Calculated properties

| crystal | space group | measured | method | remark | ΔE$_f$ [eV/atom] |
|---|---|---|---|---|---|
| CdLiRbTe$_2$ | I$\bar{4}$m2, no. 119 | - | PET-MAD-S 1.6+D3(BJ) (machine-learned potential) | - | -1.06 |
| Ba$_3$Br$_4$SrTe$_2$ | Pm, no. 6 | - | r2SCAN+D3(BJ) | - | -2.40 |
| ReW$_2$ | Cmmm, no. 65 | - | r2SCAN | - | 0.04 |
| Pt$_3$Si$_2$SnTi$_3$ | Imm2, no. 44 | - | BEEF-vdW | - | -0.79 |
| Ti4S2Se5Te | P3m1 | - | r2SCAN | doubtful: it includes the strain energy of another functional's geometry | -1.28 |
| bixbyite gallium oxide | - | Ga2O3 (C2/m): formation enthalpy -1089 kJ/mol (298 K, Kubaschewski thermochemical tables) | PBEsol | - | -1.92 |
| HfMoS$_3$Te | P3m1, no. 156 | - | r2SCAN+D3(BJ) | - | -1.00 |
| NaS$_2$Tl | P$\bar{6}$m2, no. 187 | - | r2SCAN | - | -0.56 |
| GeW$_3$ | Pm$\bar{3}$n, no. 223 | - | AM05 | doubtful: it includes the strain energy of another functional's geometry | 0.09 |
| W2NbC2Si | Cm | - | r2SCAN+D3(BJ) | - | 0.12 |
| Cu$_2$Ga$_2$ScZr | P$\bar{6}$m2, no. 187 | - | HSE06 | - | -0.51 |
| SiO2 | C2221 | SiO2 (alpha quartz, P3121): formation enthalpy -3.1471 eV/atom | HSE06 | doubtful: it includes the strain energy of another functional's geometry | -2.93 |
| CdPd$_{10}$Zn | C2/m, no. 12 | - | r2SCAN+SOC | doubtful: it includes the strain energy of another functional's geometry | -0.22 |
| Hf3Ti5In2 | C2 | - | optB88-vdW | doubtful: it includes the strain energy of another functional's geometry | -0.04 |
| Co$_2$NiTa | P4/mmm, no. 123 | - | PBEsol | - | -0.32 |
| Cs2Mg2PBi | P4mm | - | vdW-DF3-opt1 | doubtful: it includes the strain energy of another functional's geometry | -0.61 |
| W2N | Pmmn | W2N (Fm-3m): formation enthalpy -71 kJ/mol (298 K) | LAK | doubtful: it includes the strain energy of another functional's geometry | -0.14 |
| Ca4Sc2Ga4O13 | I-42m | - | TM | doubtful: the cell isn't fully relaxed | -2.56 |
| Au2Te2S | C2/m | - | HSE06 | - | 0.01 |
| red lead (Pb$_3$O$_4$) | Pbam, no. 55 | Pb3O4 (P42/mbc): formation enthalpy -718.4 kJ/mol (298.15 K) | SevenNet-0 (machine-learned potential) | - | -1.05 |
| Cs$_3$In$_2$RbTe$_4$Tl$_2$ | Pm, no. 6 | - | LDA | - | -0.63 |
| Ti7NbC4 | R3m | - | r2SCAN+SOC | - | -0.76 |
| C$_2$SiTi$_3$ MAX phase | - | - | SevenNet-0 (machine-learned potential) | - | -0.91 |
| Ag$_2$CaSr | Fm$\bar{3}$m, no. 225 | - | r2SCAN+SOC | - | -0.24 |
| ClITl$_2$ | Amm2, no. 38 | - | r2SCAN+rVV10 | - | -1.02 |
| CuIn$_3$Pd$_2$Y$_3$ | P$\bar{6}$, no. 174 | - | r2SCAN | - | -0.78 |
| TiZr2N | Immm | - | optPBE-vdW | - | -0.99 |
| Cs$_2$FH$_2$I$_3$ | Fmm2, no. 42 | - | HSE06 | - | -1.30 |
| AcLaRb$_2$Se$_4$ | P2/m, no. 10 | - | HSE06 | - | -2.01 |
| Ru$_2$VZn | P4/mmm, no. 123 | - | r2SCAN+SOC | - | -0.30 |
| vanadium nitride (VN) | P$\bar{6}$2m, no. 189 | VN (Fm-3m): formation enthalpy -52 kcal/mol (298 K) | r2SCAN | - | -1.19 |
| SrSnSSe | Pmm2 | - | LDA | - | -1.33 |